| Crystal | Symmetry | Case | experimental value | Theory | Remark | Highest phonon wavenumber at q = 0 (without LO–TO splitting) [1/cm] |
|---|---|---|---|---|---|---|
| GaPSe4 | P-42c | at 0.5 GPa | - | r2SCAN+D3(BJ) | without LO-TO splitting | 449 |
| CdSiPSb | I2$_1$2$_1$2$_1$, #24 | - | - | MACE-MPA-0 (machine-learned potential) | without LO-TO splitting | 352 |
| AlSiCN | P3m1, #156 | at a pressure of 4 GPa | - | DFT (PBEsol) | without LO-TO splitting | 811 |
| CuGe$_2$P$_3$ | Imm2, #44 | - | - | DFT (PBEsol) | without LO-TO splitting | 394 |
| Ca2PF | Pmmn | +2% biaxial strain in the (001) plane | - | PBEsol+D3 | without LO-TO splitting | 355 |
| Rh$_2$PtSn | P4/mmm, #123 | - | - | PET-OMat-S (machine-learned potential) | without LO-TO splitting | 202 |
| Rb$_4$HCl$_3$ | Cmmm, #65 | at a pressure of 8 GPa | - | DFT (PBEsol) | without LO-TO splitting | 738 |
| NaOsF$_6$ | R-3m, #166 | - | - | r2SCAN meta-GGA | without LO-TO splitting | 689 |
| Ni$_2$Co$_3$Pd | P-6m2, #187 | (11-20) biaxial strain, ε = -1.5% | - | EAM (force field) | without LO-TO splitting | 320 |
| ordered Ba$_{0.5}$Ca$_{0.5}$AuAg | P-3m1, #164 | at a pressure of 2 GPa | - | DFT (PBEsol) | without LO-TO splitting | 189 |
| Au2CuZn | P4/mmm | - | - | r2SCAN meta-GGA | without LO-TO splitting | 166 |
| Ti$_2$Nb$_5$ | R-3m, #166 | - | - | DFT (PBEsol) | without LO-TO splitting | 226 |
| B3 ZnO | - | - | ZnO (P63mc): highest zone-centre phonon 551.7 cm⁻¹ (single crystal, 10 K, inelastic neutron scattering) | r2SCAN meta-GGA | without LO-TO splitting | 390 |
| rhombohedral KIO3 | R3m | - | - | DFT (PBEsol) | without LO-TO splitting | 694 |
| Ca$_2$ZnC$_3$N$_6$ | C2/m, #12 | at a pressure of 16 GPa | - | HSE06 hybrid DFT | without LO-TO splitting | 2197 |
| Nb4Mn | I4/m | +3% biaxial strain in the (001) plane | - | DFT (PBEsol) | without LO-TO splitting | 240 |
| TaNi2B4 | Immm | - | - | r2SCAN meta-GGA | without LO-TO splitting | 847 |
| GaAl$_6$As$_5$P$_2$ | R3m, #160 | - | - | DFT (PBEsol) | without LO-TO splitting | 440 |
| CsCl-type PdIn | - | under uniaxial strain of +1.6% in the [110] direction | - | DFT-LDA | without LO-TO splitting | 157 |
| K2Cd2OSe2 | C2/m | -3% biaxial strain in the (010) plane | - | DFT (PBEsol) | without LO-TO splitting | 596 |
| Al2Ga2Sb3As | P3m1 | - | - | DFT (PBEsol) | without LO-TO splitting | 349 |
| AlNbO$_4$ | Cmmm, #65 | - | - | MACE-MPA-0 (machine-learned potential) | without LO-TO splitting | 781 |
| Rb$_2$Zn$_2$OSe$_2$ | C2/m, #12 | under uniaxial strain of +2% in the [100] direction | - | DFT (PBEsol) | without LO-TO splitting | 611 |
| PtCu$_2$Al | P4/mmm, #123 | - | - | EAM (force field) | doubtful: it relaxed to a cell whose proportions differ from the given one's by over 8%; without LO-TO splitting | 302 |